Crystal	Symmetry	Case	Method	Remark	Result	expt.
SnSiO4	Cmmm	-	PBEsol+D3(BJ)	-	average volume per atom 10 A^3/atom	-
half-Heusler MnPtSn	-	+2% biaxial strain in the (111) plane	SevenNet-0 (machine-learned potential)	-	average volume per atom 20 A^3/atom	unstrained MnPtSn (F-43m): volume = 20.48 Å³/atom (diffraction)
In2PSb	P3m1	-	LDA	without LO-TO splitting	top zone-centre optical mode 302 cm^-1	-
TaNbN2	Imm2	+3% uniaxial strain along [001], other dimensions held	AM05	doubtful	DOS near E$_F$ (about ±0.2 eV) 0.072 states/eV per atom	-
ZrTiSi$_2$	#26	-	LAK	-	DOS near E$_F$ (about ±0.2 eV) 0.257 states/eV per atom	-
NbMoS4	Cm	-	rev-vdW-DF2	without LO-TO splitting	top zone-centre optical mode 388 cm^-1	-
Co2PdNi2	R-3m	-	PBE	-	total magnetic moment per atom 1.0 Bohr magnetons per atom	-
Li$_2$Ag$_4$ZnPb	#166	-	RPBE+D3+SOC	-	DOS near E$_F$ (about ±0.2 eV) 0.276 states/eV per atom	-
Cs$_3$Rb$_2$Br$_2$I$_3$	#139	-	PBEsol	-	bulk modulus K 11 GPa	-
SrSO$_3$	#11	-	PBEsol	-	mass per unit volume 3.999 g/cm3; mean distance to the closest neighbouring atom 1.752 Å; lattice parameter a 4.402 Å; unit-cell edge length b 5.253 Å; lattice parameter c 6.265 Å; lattice angle β of the conventional cell 106.0 degrees	SrSO3 (orthorhombic): density = 3.9 g/cm³
Hf$_3$Zr$_2$S$_{10}$	-	sheet	GLLB-SC	-	theoretical direct gap E$_g$,dir 2.460 eV	-
BAlN$_2$	#115	-1.5% biaxial strain in the (001) plane, other dimensions held	PBE+D3(BJ)	doubtful	directionally averaged hole effective mass (harmonic mean) 0.733 m0	-
CoAs6Te2	P-62m	-	LDA	without LO-TO splitting	top zone-centre optical mode 186 cm^-1	-
Ti$_2$RuIrO$_8$	#35	-	LDA	doubtful: it includes the strain energy of another functional's geometry	formation enthalpy -2.5 eV/atom	-
Ta4Al3Ru	Im-3m	on the lattice of Sc4Al3Ru	PBE	-	DOS near E$_F$ (about ±0.2 eV) 1.130 states/eV per atom	-
SnSiGe$_2$	#115	+2% biaxial strain in the (001) plane	LDA	-	E$_{strain}$ 6.560 meV per atom; average of the two in-plane principal stresses (tension taken as positive) 2.104 GPa	-
B1 RbBr	-	-1% biaxial strain in the (001) plane	PBEsol	-	theoretical band gap 4.3 eV	unstrained RbBr (Fm-3m): band gap = 7.2 eV
PdPb$_2$	#140	+1% biaxial strain in the (001) plane, other dimensions held	LDA	-	DOS near E$_F$ (about ±0.2 eV) 0.511 states/eV per atom	-
Al$_5$InAs$_6$	#8	-	PBEsol	-	mass per unit volume 4.083 g/cm3; mean distance to the closest neighbouring atom 2.467 Å; lattice parameter a 7.035 Å; lattice parameter c 7.036 Å; lattice angle β of the conventional cell 109.5 degrees; mean bond length between the Al site and its 4 nearest neighbours 2.464 Å	-
β-CrPO$_4$	-	-3% biaxial strain in the (001) plane	PBEsol	not the ground state	electron effective mass m* 1.34 m0	-
ScIn$_3$O$_6$	#146	-	PBE	-	elastic constant C$_{33}$ 199.8 GPa; elastic constant C$_{44}$ 59.41 GPa; ν (Hill average) 0.320; speed of sound (longitudinal, polycrystalline) 6.174 km/s; S-wave velocity of the polycrystalline material 3.178 km/s; Θ$_D$ (elastic) 449.2 K	-
CoRuV4	P4/mmm	-	r²SCAN	doubtful: it includes the strain energy of another functional's geometry	formation enthalpy 0.4 eV/atom	-
SiGe	#166	-	PET-OMAD-S (machine-learned potential)	-	average volume per atom 21 A^3/atom	-
cubic Cs$_3$Sb	#225	-	HSE06@PBE	-	theoretical band gap 1.2 eV	band gap = 1.6 eV (DO3)